C2H7As (Cmc2_1, no. 36); r²SCAN+D4; net magnetic moment μ: 0.00 Bohr magnetons per atom
HfZr3Ir4Sb4 (P-43m, no. 215); r²SCAN; volume: 21.1 A^3/atom
LiV(PO4)F2 (P-1, no. 2), element: Li; r²SCAN+U; mean binding energy of lithium in the compound: 4.50 eV atom⁻¹; V_avg for 100% Li extraction: 4.50 V; Li-induced volumetric strain with respect to the empty framework: 15.0 %; energy above competing phases after complete Li removal: 46 meV/atom; V_avg for complete Li removal: 4.50 V
CoF3 (P42/mnm); r²SCAN+U; density: 4.02 g/cc [measured: CoF3 (phase not stated): density 3.88 g/cm³ (hexagonal crystals)]
BaZn2P2 (I4/mmm, no. 139), start: HSE06; G₀W₀@HSE06; minimum direct G0W0 band gap (HSE06 starting point): 1.25 eV; G0W0 offset of the lowest direct gap above the band gap (HSE06 starting point): 0.42 eV
CeCoAl (Pnma, no. 62); r²SCAN; ΔHf: -0.43 eV atom⁻¹
cubic Laves phase EuPt2; r²SCAN; maximum local magnetic moment: 6.82 μB; μ0M: 1.41 T; Fermi-level spin polarization magnitude: 37 %; ferromagnetic stabilization energy relative to the lowest competing magnetic order: 29 meV per magnetic atom [measured: ordered moment 7 μB (single crystal, for Eu, magnetization), net moment 2.33 μB/atom (by magnetisation measurements, on a single crystal)]
SrZrO3 (Pnma, no. 62); r²SCAN; K0: 160 GPa [measured: bulk modulus 157 GPa (powder, quoted from McKnight et al. and Knight and Bull)]
Cs2BeSiS4 (Imm2); GGA-PBE; density: 2.98 g/cc; energy relative to the most stable decomposition products: 6 meV/atom; cohesive energy Ec: 3.90 eV atom⁻¹
herzenbergite (SnS); r²SCAN+rVV10; density: 5.10 g/cc; energy relative to the most stable decomposition products: -87 meV/atom; cohesive energy Ec: 3.79 eV atom⁻¹ [measured: density 5.08 g/cm³ (orthorhombic), cohesive energy 682 kJ/mol, or 3.53 eV per atom (heats of formation)]
Mo2MnBe3 (P6_3/mmc, no. 194); r²SCAN; net magnetic moment μ: 0.00 Bohr magnetons per atom
Eu2CuAlSn2 (P3m1, no. 156); r²SCAN+rVV10; density: 7.17 g/cc; energy relative to the most stable decomposition products: 83 meV/atom; cohesive energy Ec: 3.83 eV atom⁻¹; electronic DOS g(EF): 0.26 per eV per atom
Sm2O3 (R-3c, no. 167); HSE (remark: 4f levels left out); theoretical smallest direct band-gap energy Eg,dir: 5.82 eV [measured: Sm2O3 (cubic, Ia-3): band gap 5.0 eV]
Mg3PoSe2 (Imm2); the RPA on the volume (on PBEsol's orbitals); RPA equilibrium volume: 28.98 A^3/atom
YFe6Co6 (Immm, no. 71); GGA-PBE; net magnetic moment μ: 1.85 Bohr magnetons per atom
NaH2P3O6F6 (Cc, no. 9); r²SCAN+rVV10; ΔHf: -2.38 eV atom⁻¹
CdHfN2 (P3m1, no. 156); r²SCAN; density: 9.71 g/cc; energy relative to the most stable decomposition products: 129 meV/atom; cohesive energy Ec: 5.22 eV atom⁻¹
Rb2AuICl3 (Cmmm, no. 65); r²SCAN+rVV10; density: 4.38 g/cc; energy relative to the most stable decomposition products: 56 meV/atom; cohesive energy Ec: 2.93 eV atom⁻¹
Cs2K2IrO4 (C2/m); r²SCAN; maximum local magnetic moment: 1.16 μB; μ0M: 0.00 T; ferromagnetic stabilization energy relative to the lowest competing magnetic order: -6 meV per magnetic atom
Sc6Rh8Pt8Si7 (Fm-3m, no. 225), compare: elements; GGA-PBEsol; PBEsol equilibrium volume: 14.97 A^3/atom; E_form at the PBEsol level: -1.072 eV atom⁻¹
LiSr2Mg2N3 (P6_3/mmc, no. 194); r²SCAN+rVV10; ΔHf: -0.79 eV atom⁻¹
CsZrBr3 (P-6m2, no. 187); r²SCAN+rVV10; density: 4.75 g/cc; energy relative to the most stable decomposition products: 91 meV/atom; cohesive energy Ec: 3.89 eV atom⁻¹
beta-Si3N4 (P63/m); HSE; theoretical bandgap: 5.77 eV [measured: Si3N4 (amorphous): band gap 5.0 eV (stoichiometric)]
LiMnF3 (P6_322, no. 182); r²SCAN+U; maximum local magnetic moment: 4.29 μB; μ0M: 0.00 T; ferromagnetic stabilization energy relative to the lowest competing magnetic order: -13 meV per magnetic atom
Ce2In4SnBi (I4/mmm, no. 139); r²SCAN; theoretical bandgap: 0.00 eV
Na2CoH5 (P4/mmm); GGA-PBE; net magnetic moment μ: 0.00 Bohr magnetons per atom
GdIr6SnB2 (P4/mmm, no. 123); GGA-PBE; volume: 14.9 A^3/atom
Bi2HfO4Se (Pc, no. 7); r²SCAN+rVV10; volume: 15.7 A^3/atom
Na4TeO5 (I4, no. 79); DD-RSH-CAM with spin-orbit coupling; offset of the lowest direct gap above the band gap calculated with DD-RSH-CAM: 0.29 eV
SiNF (Pca2_1, no. 29); optB86b-vdW; ΔHf: -2.06 eV atom⁻¹
Mg3As2Cl12 (P3); HSE; theoretical smallest direct band-gap energy Eg,dir: 5.20 eV
BaMn3O4 (Cm); r²SCAN+U; ΔHf: -2.13 eV atom⁻¹